Compound	Symmetry	Functional	Formation enthalpy [eV atom⁻¹]	lab value
Cs2HfGe3O9	P63/m, no. 176	r2SCAN	-2.3	-
elpasolite Cs2NaLaCl6	Fm-3m	r2SCAN+rVV10	-2.5	formation enthalpy -2391 kJ/mol, or -2.478 eV/atom (ideal cryolite (elpasolite), cubic, single crystal, 298 K, solution calorimetry with thermochemical cycle)
ζ-dimanganese nitride	-	r2SCAN	-0.5	-
CdP2	I4122	r2SCAN	-0.2	-
Rb2Sc2InTe6	C2/m	r2SCAN+rVV10	-1.1	-
BaNi(SeO4)2	R-3, no. 148	r2SCAN+U	-1.5	-
PbBi4Te7	P-3m1, no. 164	r2SCAN+rVV10	-0.3	formation enthalpy -223 kJ/mol
Te3Se4	C2/m, no. 12	r2SCAN+rVV10	0.1	-
Tl2HgSiSe4	I-42m	r2SCAN+rVV10	-0.5	-
ordered Sc2Te2.5Se0.5	C2/m, no. 12	r2SCAN+rVV10	-1.4	-
MgPSeS2	C2/m	r2SCAN+rVV10	-0.8	-
NiCoMnF6	P42nm	r2SCAN+U	-2.5	-
CaVOSe2	C2/m, no. 12	r2SCAN	-1.9	-
AlCrF6	R-3, no. 148	r2SCAN+U	-3.5	-
BiCrO4F	C2/m, no. 12	r2SCAN	-1.9	-
ZnNiF4	Cmmm	r2SCAN+U	-2.5	-